[LDA] ScTlS2 (P63/mmc), (11-20) surface, 9.5 Å film: ionization potential = 4.53 eV
[LDA] TiNbSi₄ (P2₁/m) (remark: doubtful: it includes the strain energy of another functional's geometry): formation energy = -0.57 eV/atom
[SevenNet-l3i5 (machine-learned potential)] MgCdS₂(112̄0) surface (P3m1), 10.2 Å slab: surface energy = 0.43 J/m2
[PBE] PdAuSn₈(010) surface (C222), 5.8 Å slab: work function = 4.20 eV
[MACE-MPA-0 (machine-learned potential)] TiVO₄ (I4̄m2) (remark: doubtful: the cell is unstable against strain in DFT): elastic constant C11 = 193.2 GPa, elastic constant C12 = 223.6 GPa, elastic constant C13 = 133.6 GPa, elastic constant C33 = 183.8 GPa, elastic constant C44 = 9.70 GPa
[PBE] NbSiAs (P4/nmm), Pb incorporated on the As sublattice (Pb(As)), 1/8 substitution: density of states within about 0.4 eV of the Fermi level = 0.258 states/eV per atom
[rigid-ion Morse (force field)] SnSiGe₂O₈ (P1̄): shear modulus (Hill average) = 143.9 GPa, Young's modulus (Hill average) = 366.6 GPa, highest zone-centre vibration of the computed cell = 957.1 cm⁻¹, energy of mixing from SnSi3O8 and SnGe3O8 in the C2/m structure = 6.162 meV/atom, Poisson's ratio (Hill average) = 0.274, longitudinal speed of sound in a polycrystal = 8.791 km/s
[PBE+D3(BJ)] Sn₄Se₃S₅ (Cm): lattice constant a = 12.90 Å, lattice constant b = 7.456 Å, lattice constant c = 5.889 Å, density = 5.114 g/cm³, mean distance to the nearest neighbour = 2.620 Å, β of the conventional cell = 90.33 °
[r2SCAN] GeSb₂Te₄ (R3m), atomically thin sheet, 2-layer (remark: doubtful): electron affinity = 5.13 eV
[PBE0] Ga3Al2As4Sb (Imm2), (010) surface, 8.3 Å film: electron affinity = 3.45 eV
[PBEsol] Ge₃Sn (P3m1): volume = 25.7 Å³/atom
[PET-OMat-S (machine-learned potential)] TiCrC₂ (R3̄m), neutral missing Ti atom (V(Ti)), 28-atom host supercell, chemical potentials taken from the elemental phases: formation energy = 5.10 eV
[PBE] CoCu₂(001) surface (I4/mmm), 5.6 Å slab: magnetic moment = 0.56 μB/atom
[PBE] Al3N2P (P3m1), neutral P-on-Al antisite (next to 3 N), 24-atom cell, from the pure elements: formation energy = 4.31 eV
[HSE06@PBE] HfSSe (P3m1), atomically thin sheet, number of layers: 1: electron affinity = 4.60 eV
[PBE0@PBE] SnGeS₂Se₂ (Pm): calculated band gap = 1.56 eV
[LDA] HfTiO₄(010) surface (Pc), 4.9 Å slab (remark: doubtful: it includes the strain energy of another functional's geometry): surface energy = 1.21 J/m2
[PBEsol+D3(BJ)] Ga2AlNAs2 (I-4m2), (100) surface, 5.7 Å film (remark: doubtful: it includes the strain energy of another functional's geometry): surface energy = 1.07 J/m2
[PBEsol] HfTi₂GeO₈ (Pm): formation energy = -2.75 eV/atom
[HSE06@PBE] Ga8Se5Te3, sheet (remark: doubtful): electron affinity = 3.60 eV
[PBEsol] Zr₃Ga₂ (P4/mbm): volume = 19.4 Å³/atom [experimental value: volume = 19.94 Å³/atom (diffraction)]
[r2SCAN] ZnCd3S4 (Cm), neutral S-on-Cd antisite (site 2 of 3), 32-atom cell, from the pure elements: formation energy = 3.26 eV
[LDA] In₂AlGaAs₃Sb (Pm): energy of mixing from In2Ga2As3Sb and In2Al2As3Sb in the Pm structure = -3.238 meV/atom
[PBEsol] FeCoPt(100) surface (Imm2), 5.3 Å slab: density of states within about 0.2 eV of the Fermi level = 1.088 states/eV per atom, spin polarisation near the Fermi level = -63.35 %, largest spin moment on one atom = 3.026 μB